Task: estimate the r2SCAN+SOC result for TiMoInC (space group P63mc).
Answer: average volume per atom 14.6 Å3/atom

Task: estimate the GFN1-xTB (tight binding) result for beta-gallium oxide.
Answer: average volume per atom 11.2 Å3/atom
Experiment gives Ga2O3 (C2/m) a volume of 10.44 Å³/atom (273 K, diffraction).

Q: What does r2SCAN give for HfTi2PdNi3P4 (space group Pm)?
A: The average volume per atom is 14.2 Å3/atom.

Q: What does PET-OMat-S (machine-learned potential) give for CaAu4Sn (space group F-43m)?
A: The average volume per atom is 21.3 Å3/atom.

Q: What does r2SCAN+rVV10 give for Ti2RuNi2Si5 (space group I4mm) (I4mm order with 69% unlike pairs)?
A: The average volume per atom is 12.6 Å3/atom.

Task: estimate the r2SCAN+D3(BJ) result for BiGaO3 (space group P4mm).
Answer: average volume per atom 12.7 Å3/atom

Q: What does MEAM (force field) give for Fe2Co (space group P-3m1) (-2.4% biaxial strain in the (0001) plane)?
A: The average volume per atom is 11.2 Å3/atom.

Task: estimate the PBEsol result for Ti10ON (space group P-1) (-1% uniaxial strain along [001]).
Answer: average volume per atom 14.5 Å3/atom

Q: What does GFN1-xTB (tight binding) give for ordered GaP0.2As0.8 (space group Imm2)?
A: The average volume per atom is 23.7 Å3/atom.

Q: What does rigid-ion Morse (force field) give for Ba3GeO5 (space group P-43m)?
A: The average volume per atom is 19.9 Å3/atom.

Task: estimate the HSE06 result for ordered Sr0.5Ca0.5S2 (space group P4/nbm).
Answer: average volume per atom 22.4 Å3/atom

Q: What does r2SCAN+D3(BJ) give for C9H3Cl2NO2S (space group C2/c) (at 1.5 GPa)?
A: The average volume per atom is 11.8 Å3/atom.
As measured, C9H3Cl2NO2S (C2/c) at ambient pressure has a volume of 13.11 Å³/atom (120 K, diffraction).

Task: estimate the PBEsol result for Au4CuBi4 (space group I-42m) (at 4 GPa).
Answer: average volume per atom 22.6 Å3/atom

Task: estimate the r2SCAN+D3(BJ) result for C2H4N2S2 (space group P2_1/c).
Answer: average volume per atom 12.1 Å3/atom

Task: estimate the r2SCAN+D3(BJ) result for Ti2PtSe6 (space group C2/m) (at 6 GPa).
Answer: average volume per atom 19.9 Å3/atom

Q: What does r2SCAN give for HfTiMoPd (space group P4mm)?
A: The average volume per atom is 16.9 Å3/atom.

Task: estimate the PBEsol result for KAlSe2O8 (space group P-3m1) (at 8 GPa).
Answer: average volume per atom 12.7 Å3/atom

Task: estimate the r2SCAN result for Mo4CoPt2Ni (space group Amm2).
Answer: average volume per atom 14.1 Å3/atom

Task: estimate the vdW-DF2 result for TaSiC2 (space group P-4m2).
Answer: average volume per atom 13.2 Å3/atom

Q: What does r2SCAN give for Ni6Ag2SnPb11 (space group Pm)?
A: The average volume per atom is 22.4 Å3/atom.

Task: estimate the MACE-MPA-0 (machine-learned potential) result for CoPtPdCu (space group F-43m).
Answer: average volume per atom 13.8 Å3/atom

Q: What does PET-MAD-S 1.6 (machine-learned potential) give for Sc3TiPd4 (space group I4/mmm) (+2% biaxial strain in the (001) plane)?
A: The average volume per atom is 17.6 Å3/atom.

Task: estimate the PET-OMat-S (machine-learned potential) result for CaPdGa4 (space group Cmcm).
Answer: average volume per atom 19.2 Å3/atom

Q: What does rev-vdW-DF2 give for NbMoSe4 (space group P-3m1) (-0.75% uniaxial strain along [11-20])?
A: The average volume per atom is 21.1 Å3/atom.

Task: estimate the BEEF-vdW result for HfCoGe (space group Pnma) (+0.5% uniaxial strain along [010]).
Answer: average volume per atom 15.3 Å3/atom

Q: What does r2SCAN+SOC give for Au4Ge (space group P4/nbm)?
A: The average volume per atom is 18.5 Å3/atom.

Q: What does PET-OMAD-S (machine-learned potential) give for Pt2Zn (space group Fd-3m)?
A: The average volume per atom is 16.3 Å3/atom.

Task: estimate the PET-OMat-S (machine-learned potential) result for Co3PtNi2 (space group P2/m) (+0.75% uniaxial strain along [010]).
Answer: average volume per atom 11.9 Å3/atom

Q: What does MACE-MPA-0 (machine-learned potential) give for Cu3P2O8 (space group P-1) (remark: not the ground state; doubtful: it relaxed to a cell whose proportions differ from the given one's by over 8%)?
A: The average volume per atom is 12.5 Å3/atom.
As measured, it has a volume of 10.82 Å³/atom (diffraction).

Q: What does PBEsol give for TiGe2SiO8 (space group Cmmm)?
A: The average volume per atom is 9.2 Å3/atom.

Q: What does r2SCAN give for W2Ru5Ir (space group Amm2)?
A: The average volume per atom is 14.1 Å3/atom.

Q: What does MACE-MPA-0 (machine-learned potential) give for RuCoSi (space group P4/nmm)?
A: The average volume per atom is 12.1 Å3/atom.